DFT results

formula	symmetry	system	functional	remark	result	measured
intermetallic Pt$_{3}$Ni$_{2}$	No. 12	-	PET-OMat-S (machine-learned potential)	-	energy of formation -0.07 eV/atom	-
magnesium zinc oxide (Mg$_{3}$Zn$_{4}$O$_{7}$)	No. 160	(0001) in-plane biaxial strain of +1%	r²SCAN	-	static permittivity 7.6	-
ordered Cs$_{0.5}$Na$_{0.5}$MgSb$_{0.25}$As$_{0.75}$	No. 107	(001) in-plane biaxial strain of -1.2%	rMGGAC	-	calculated band gap 1.92 eV	-
ordered Ga$_{0.5}$Al$_{0.5}$BN$_{2}$	No. 6	-	PBEsol on HSE06 bands + SOC	-	electron mobility at 300 K (mean over directions) 52.28 cm²/(V s); hole mobility at 300 K (mean over directions) 105.6 cm²/(V s)	-
Al3P2As	P-4m2	-	DD-RSH-CAM	-	calculated band gap 2.21 eV	-
In$_{4}$NAs$_{2}$Bi	No. 82	-	DFT-LDA	-	bulk modulus 65 GPa	-
Pt4S5Te3	P3m1	-	MVS	-	density of states within about 0.4 eV of the Fermi level 0.182 states/eV per atom	-
scheelite-type HfSiO$_{4}$	-	(110) in-plane biaxial strain of +2.4%	r²SCAN	without LO-TO splitting	top optical phonon 887 cm-1	unstrained HfSiO4 (I41/amd): highest zone-centre phonon = 1018 cm⁻¹ (Raman spectroscopy)
yttrium scandium indium nitride (YSc$_{2}$InN$_{4}$)	No. 65	(001) in-plane biaxial strain of -0.5%	r²SCAN	without LO-TO splitting	top optical phonon 639 cm-1	-
intermetallic WNbMoAl	No. 99	-	HSE	-	calculated band gap 0.00 eV	-
cesium calcium cadmium sulfide (Cs$_{2}$CaCd$_{2}$S$_{4}$)	No. 12	+1.2% uniaxial strain parallel to [100]	r²SCAN	-	static permittivity 11.3	-
Cs2ZnGeTe4	I-42m	-	PET-OMat-S (machine-learned potential)	-	lowest optical phonon at the zone centre (negative if imaginary) 31.58 cm⁻¹	-
aluminum tantalum carbide (Al$_{2}$TaC$_{3}$)	No. 164	(10$\bar{1}$0) in-plane biaxial strain of +1%	r²SCAN	without LO-TO splitting	top optical phonon 678 cm-1	-
barium zirconium oxide (BaZrO$_{3}$)	No. 194	-	MACE-MPA-0 (machine-learned potential)	-	volume 16.0 Å³/atom	BaZrO3 (Pm-3m): volume = 14.73 Å³/atom (diffraction)
ordered CaAg$_{3}$Al$_{0.5}$Ga$_{1.5}$	No. 187	-	HSE	-	energy of formation -0.24 eV/atom	-
Ga$_{2}$AlNP$_{2}$	No. 156	(0001) in-plane biaxial strain of +3%	r²SCAN	without LO-TO splitting	top optical phonon 695 cm-1	-
magnesium palladium antimonide (MgPd$_{2}$Sb)	No. 71	-	GGA-PBEsol	-	density of states within about 0.4 eV of the Fermi level 0.318 states/eV per atom	-
TiAlO3	R-3	+1% equibiaxial strain in (0001)	PBEsol+SOC	-	net moment 0.20 μB/atom	-
intermetallic ScPtPd$_{2}$	No. 123	10 GPa	HSE	without LO-TO splitting	top optical phonon 236 cm-1	-
ScAuCu	Cmcm	-	N12	-	density of states within about 0.2 eV of the Fermi level 0.589 states/eV per atom	-
Sn$_{3}$Se$_{3}$S$_{2}$Te	No. 1	-	rev-vdW-DF2	doubtful: it includes the strain energy of another functional's geometry	energy of formation -0.36 eV/atom	-
ordered In$_{0.4}$Al$_{0.6}$P$_{0.4}$Sb$_{0.6}$	No. 160	-	HSE	-	calculated band gap 0.47 eV	-
Zr$_{3}$Te$_{5}$Se	No. 146	cell parameters taken from Pt$_{3}$Te$_{5}$Se	r²SCAN+D3(BJ)	-	lowest optical phonon at the zone centre (negative if imaginary) 35.38 cm⁻¹	-
BaPd	R-3m	-	HSE	doubtful	density of states within about 0.2 eV of the Fermi level 0.389 states/eV per atom; mean Fermi velocity 3.908 10⁵ m/s	-